Calculations on the Sb(Si) defect (3-fold site) in La2CuSi2 (space group C2/m) (1 in 12) with AM05 yield a N(E) within ~0.4 eV of EF of 0.635 states/eV per atom.

With DFT (PBEsol), we obtain for Co4MnAlGa2 (space group P4/mmm) a calculated band gap of 0.0 eV.

Calculations on a 2D sheet of YClBr2 (space group C2/m) (5 layers) with HSE06+D3(BJ) yield a VBM depth below vacuum of 8.2 eV.

With HSE06 hybrid DFT, we obtain for Mn4AlZn3 (space group I4/mmm) a N(E) within ~0.4 eV of EF of 0.316 states/eV per atom, a spin polarization P close to the Fermi level of -27.54 % and a largest single-site spin moment (m_max) of 4.220 μB.

Calculations on the (010) surface of Ga2AlAsSe3 (space group Cm) (3.9 Å film) with HSE06 hybrid DFT yield an EA of 3.1 eV.

Calculations on the (11-20) surface of delafossite ScCuO2 (space group R-3m) (9.6 Å film) with DFT-LDA (remark: doubtful: it includes the strain energy of another functional's geometry) yield an E_surf of 1.3 J/m².

Calculations on Al substituting for Ge (site 2 of 5) in Ge5Si (space group P21) (1 in 20) with PET-MAD-S 1.6 (machine-learned potential) yield a ΔE_sub of 0.2 eV.

With r2SCAN meta-GGA, we obtain for Cd4HgSeTe4 (space group P1) an E_form of -0.5 eV/atom.

Calculations on Rb2HOCl (space group P21/m) with r2SCAN meta-GGA yield a CBM effective mass of 0.44 mₑ.

Calculations on WMo2O6 (space group P42/mnm) with GAM (remark: doubtful: it includes the strain energy of another functional's geometry) yield an E_form of -1.4 eV/atom.

Calculations on Fe5Si (space group P4/mmm) with mBEEF (remark: doubtful: it includes the strain energy of another functional's geometry) yield an E_form of -0.1 eV/atom.

Calculations on the As(Si) defect in Fe6CSi2 (space group P-62m) (1 in 6) with PBEsol+DMFT yield a long-time d-shell moment in the paramagnet (maximum over sites) of 1.484 μB and a largest unscreened (instantaneous) d-shell local moment of 2.120 μB.

Calculations on Fe substituting for Ni in cubic RbNiF3 (space group Pm-3m) (1 in 6) with r2SCAN meta-GGA yield a lattice parameter along the a axis of 4.075 Å and a relative change in mean atomic volume of 1.079 %.

Calculations on the (110) surface of RbAgC2 (space group P4/mmm) (15.8 Å film) with HSE06 hybrid DFT yield an EA of 2.1 eV.

Calculations on the V(La)⁰ defect (12-fold site) in La2Ni3Ga2 (space group P21/m) (28-atom cell, from the pure elements) with r2SCAN meta-GGA yield a defect formation energy of 2.8 eV.

Calculations on a neutral In vacancy in YInSe3 (space group R-3) (30-atom cell, from the pure elements) with DFT (PBEsol) (remark: doubtful) yield a defect formation energy of 4.3 eV.

With r2SCAN meta-GGA, we obtain for CoI2O6 (space group P21) a largest single-site spin moment (m_max) of 2.632 μB.

With HSE06 hybrid DFT, we obtain for the (110) surface of wurtz-stannite Li2CdGeS4 (10.2 Å film) a calculated band gap of 3.7 eV. Measurements on bulk Li2CdGeS4 (Pmn21) find a band gap of 3.15 eV.

With HSE06 hybrid DFT, we obtain for LiAg4Cu (space group Amm2) a calculated band gap of 0.0 eV.

Calculations on a (001) film of BaRhIn2 (about 8 Å thick, with Al for the outermost In) with DFT-LDA yield an electron work function of 3.8 eV.

With HISS, we obtain for the (11-20) surface of YbZn2As2 (space group P-3m1) (8.3 Å film) a calculated Eg^dir of 1.530 eV.

Calculations on the Mg(Ti) defect in tetragonal perovskite BaTiO3 (25% Mg) with TPSS yield a net magnetic moment of the simulation cell (spin only) of 2 μB and a largest single-site spin moment (m_max) of 0.172 μB.

With HSE12, we obtain for CsYbI3 (space group Pnma) (remark: 4f levels left out) a calculated band gap of 5.2 eV.

Calculations on Ga8Te3Se5 (space group P3m1) with MACE-MPA-0+D3(BJ) (machine-learned potential) yield a Voigt–Reuss–Hill shear modulus of 19.52 GPa, a Young's modulus E in the Hill approximation of 49.08 GPa, a C11 of 76.14 GPa, a C12 of 23.30 GPa, a C13 of 15.66 GPa and a C33 of 50.13 GPa.

With r2SCAN meta-GGA, we obtain for Ag substituting for Pd (site 2 of 3) in La2ScPd4Sb3 (space group P-4m2) (6.25% Ag) a N(E) within ~0.4 eV of EF of 0.471 states/eV per atom.

With r²SCAN+D3(BJ), we obtain for a 2D sheet of In3Ga3S2Te4 (space group Cm) (2 layers) a cleavage energy of 0.3 J/m².

Calculations on Tl2MnBr2Cl4 (space group I4/mmm) with DFT-LDA yield a CBM effective mass of 0.54 mₑ.

Calculations on the (010) surface of Zr2Ta3Ge4 (space group P21/c) (10.4 Å film) with r2SCAN meta-GGA yield a N(E) within ~0.2 eV of EF of 0.462 states/eV per atom.

With Stillinger-Weber (force field), we obtain for Zn4Se3Te (space group I-42m) a Voigt–Reuss–Hill shear modulus of 32.97 GPa, a Young's modulus E in the Hill approximation of 85.84 GPa, a C11 of 106.7 GPa, a C12 of 54.96 GPa, a C13 of 55.09 GPa and a C33 of 106.2 GPa.

Calculations on the (001) surface of Rh4Co (space group C2/m) (5.6 Å film) with DFT-LDA yield an electron work function of 5.0 eV.

With MGGAC, we obtain for Zr6IrSb2 (space group P31m) a N(E) within ~0.4 eV of EF of 0.703 states/eV per atom.

With r2SCAN meta-GGA, we obtain for the P(O) defect (site 2 of 3) in Al4CO4 (space group Cmc21) (1 in 16) a lattice parameter along the a axis of 5.760 Å, a lattice constant b of 8.558 Å, a c-axis lattice parameter of 9.219 Å, a mean dopant–neighbour distance over the 3 closest atoms of 2.289 Å and a relative change in mean atomic volume of 1.947 %.